Computed values

Task: estimate the DFT-PBE result for ordered LiBr0.25Cl0.75 (space group Pm-3m, No. 221).
Answer: cell volume per atom 18 Å^3/atom

Task: estimate the DFT (LDA) result for Ca2Si (space group Fm-3m).
Answer: cell volume per atom 29 Å^3/atom

In experiments on Cu (Fm-3m), the volume is 11.81 Å³/atom (diffraction).
Q: What does GFN1-xTB (tight binding) give for Cu (space group Fm-3m)?
A: The cell volume per atom is 14 Å^3/atom.

As measured, ZrIr3 (Pm-3m) has a volume of 15.29 Å³/atom (diffraction).
Q: What does DFT-PBEsol give for L12 ZrIr3 (space group Pm-3m)?
A: The cell volume per atom is 15 Å^3/atom.

In experiments on MgH2O2 (P-3m1), the volume is 8.15 Å³/atom (diffraction).
Task: estimate the PBEsol+D3(BJ) result for brucite (MgH2O2).
Answer: cell volume per atom 8 Å^3/atom

Task: estimate the DFT-PBEsol result for Cd1 Ge1 N2 (space group R3m, No. 160).
Answer: cell volume per atom 13 Å^3/atom

Task: estimate the PET-MAD-S 1.6 (machine-learned potential) result for BeZnSeTe (space group P3m1) (+1.5% biaxial strain in the (0001) plane).
Answer: cell volume per atom 23 Å^3/atom

Q: What does DFT-PBEsol give for ordered Si0.5Ge0.25Sn0.25 (space group Pmm2, No. 25) (+2.25% biaxial strain in the (001) plane)?
A: The cell volume per atom is 24 Å^3/atom.

Task: estimate the DFT-PBEsol result for C1 La2 (space group R-3m, No. 166).
Answer: cell volume per atom 27 Å^3/atom

Q: What does vdW-DF-C09 give for Cl1 F3 Sr2 (space group Pn-3m, No. 224)?
A: The cell volume per atom is 20 Å^3/atom.

Experiment gives unstrained ZnS (P63mc) a volume of 19.81 Å³/atom (diffraction).
Q: What does Stillinger-Weber (force field) give for wurtzite ZnS (space group P63mc) (+1.5% biaxial strain in the (0001) plane)?
A: The cell volume per atom is 20 Å^3/atom.

Task: estimate the DFT-PBEsol result for Mo1 Nb1 Ru1 Ti1 (space group F-43m, No. 216).
Answer: cell volume per atom 15 Å^3/atom

Q: What does PET-OMat-S (machine-learned potential) give for Al2 As3 In1 (space group P3m1, No. 156)?
A: The cell volume per atom is 25 Å^3/atom.

As measured, Ti (P63/mmc) has a volume of 17.64 Å³/atom (diffraction).
Q: What does DFT-r2SCAN give for alpha-Ti (space group P63/mmc, No. 194)?
A: The cell volume per atom is 17 Å^3/atom.

Task: estimate the PET-OMAD-S (machine-learned potential) result for Ag1 Pt1 W2 (space group Pmm2, No. 25).
Answer: cell volume per atom 15 Å^3/atom

Q: What does DFT (LDA) give for TcSi (space group P213)?
A: The cell volume per atom is 13 Å^3/atom.

Q: What does PET-OMAD-S (machine-learned potential) give for Pd1 Si1 Zr1 (space group F-43m, No. 216)?
A: The cell volume per atom is 18 Å^3/atom.

Q: What does DFT-r2SCAN give for B2 CoAl (+2.25% uniaxial strain along [110])?
A: The cell volume per atom is 11 Å^3/atom.

Q: What does optB88-vdW give for As1 Ba1 Bi1 Mg2 (space group C2/m, No. 12)?
A: The cell volume per atom is 32 Å^3/atom.

Task: estimate the PBE+D3 result for Al3 P2 Sb1 (space group I-4m2, No. 119).
Answer: cell volume per atom 23 Å^3/atom

Experiment gives AlN (P63mc) at ambient pressure a volume of 10.43 Å³/atom (diffraction).
Q: What does DFT-PBE give for wurtzite AlN (space group P63mc, No. 186) (at 4.5 GPa)?
A: The cell volume per atom is 10 Å^3/atom.

Task: estimate the MACE-MPA-0 (machine-learned potential) result for Au5 Pd1 (space group R32, No. 155).
Answer: cell volume per atom 18 Å^3/atom

Task: estimate the GFN1-xTB (tight binding) result for ordered AlAs0.75P0.25 (space group P-43m, No. 215).
Answer: cell volume per atom 22 Å^3/atom

Experiment gives As2 Ca1 Zn2 (P-3m1) at ambient pressure a volume of 21.03 Å³/atom (diffraction).
Q: What does DFT-r2SCAN give for As2 Ca1 Zn2 (space group P-3m1, No. 164) (at 4 GPa)?
A: The cell volume per atom is 20 Å^3/atom.

Task: estimate the DFT (LDA) result for D022 NbAl3.
Answer: cell volume per atom 15 Å^3/atom

Experimentally, CaPb3 (Pm-3m) has a volume of 29.25 Å³/atom (diffraction).
Task: estimate the PET-OMAD-S (machine-learned potential) result for CaPb3 (space group Pm-3m).
Answer: cell volume per atom 29 Å^3/atom

Q: What does PET-OMat-S (machine-learned potential) give for Cu2 Pt1 W1 (space group P4/mmm, No. 123)?
A: The cell volume per atom is 14 Å^3/atom.

In the lab, unstrained Al1 Sb1 (F-43m) shows a volume of 28.86 Å³/atom (diffraction).
Task: estimate the PET-MAD-S 1.6 (machine-learned potential) result for Al1 Sb1 (space group F-43m, No. 216) (-1.5% biaxial strain in the (110) plane).
Answer: cell volume per atom 29 Å^3/atom

Measurements on Nb3Sn (Pm-3n) find a volume of 18.64 Å³/atom (diffraction).
Q: What does PET-MAD-S 1.6 (machine-learned potential) give for A15 Nb3Sn (space group Pm-3n, No. 223)?
A: The cell volume per atom is 19 Å^3/atom.

Task: estimate the DFT-PBEsol result for Pt1 Rh3 (space group P-6m2, No. 187).
Answer: cell volume per atom 14 Å^3/atom

Q: What does DFT-PBEsol give for F1 I1 Sr1 (space group P4/nmm, No. 129)?
A: The cell volume per atom is 26 Å^3/atom.

Measurements on YSb (Fm-3m) find a volume of 29.28 Å³/atom (diffraction).
Task: estimate the DFT (LDA) result for NaCl-type YSb.
Answer: cell volume per atom 28 Å^3/atom